[r2SCAN] Ni4Au2Si7 (C2/m): atomic volume = 13.8 A^3/atom
[r2SCAN] Ag7Al3 (C2/m): atomic volume = 16.5 A^3/atom
[r2SCAN] Y2ZrN3 (I4/mmm): atomic volume = 13.7 A^3/atom
[r2SCAN+U] SrBi16Ni7O48 (C2/m): atomic volume = 12.9 A^3/atom
[r2SCAN] URhGa5 (P4/mmm): atomic volume = 18.1 A^3/atom
[PBEsol] Ti5Ge3 (P63/mcm): atomic volume = 15.7 A^3/atom [experimental value: volume 16.06 Å³/atom (diffraction)]
[r2SCAN] Co4GaSe8 (F-43m): atomic volume = 19.5 A^3/atom
[r2SCAN] Zr2GaN (P63/mmc): atomic volume = 16.1 A^3/atom
[HSEsol] LiLa2TaO6 (P21/c): atomic volume = 12.6 A^3/atom
[r2SCAN] Sc5GaS4 (I4/m): atomic volume = 18.4 A^3/atom
[r2SCAN] PbZrO3 (I4/m): atomic volume = 17.3 A^3/atom [experimental value: PbZrO3 (Pbam): volume 14.27 Å³/atom (100 K, diffraction)]
[r2SCANh] Zn8Sn15SiO40 (Cm): atomic volume = 12.7 A^3/atom
[r2SCAN] V4SiSb2 (I4/mcm): atomic volume = 16.9 A^3/atom
[r2SCAN+rVV10] Ba3As2P (P-62m): atomic volume = 34.8 A^3/atom
[r2SCAN] HgPb3 (P4/mmm): atomic volume = 29.4 A^3/atom
[r2SCAN] Sc3S4 (C2/m): atomic volume = 20.1 A^3/atom
[HSEsol] Sr3Ga2O6 (I4/mmm): atomic volume = 13.2 A^3/atom
[r2SCAN] zinc oxide (P4_2/mmc): atomic volume = 11.8 A^3/atom [experimental value: ZnO (P63mc): volume 11.90 Å³/atom (298 K, diffraction)]
[r2SCAN] Sc23Al40SbO96 (C222): atomic volume = 10.0 A^3/atom
[r2SCAN] Ga3AlO6 (P-1): atomic volume = 10.2 A^3/atom
[r2SCAN] rock-salt ThC (Fm-3m), no spin: atomic volume = 19.3 A^3/atom
[r2SCAN+rVV10] Ge2Te2S (Cmc2_1): atomic volume = 25.6 A^3/atom
[r2SCAN] Gd2RhSi3 (P6/mmm): atomic volume = 19.6 A^3/atom
[r2SCAN] Nb2Pt3 (Immm): atomic volume = 16.1 A^3/atom